First-principles data

Task: estimate the MACE-MPA-0 (machine-learned potential) result for hexagonal Ga3CoZr2 in P6_3/mmc, #194.
Answer: V/N 16.0 Å³ per atom

Task: estimate the PET-OMat-S (machine-learned potential) result for hexagonal CaSr3Ba3 in P6_3/m, #176.
Answer: V/N 56.6 Å³ per atom

Task: estimate the r²SCAN result for ScBiO3 in Pnma.
Answer: V/N 13.1 Å³ per atom
Measurements on ScBiO3 (C2) find a volume of 13.73 Å³/atom (diffraction).

Task: estimate the optPBE-vdW result for Zn8SeTe7 in Pmm2.
Answer: V/N 29.2 Å³ per atom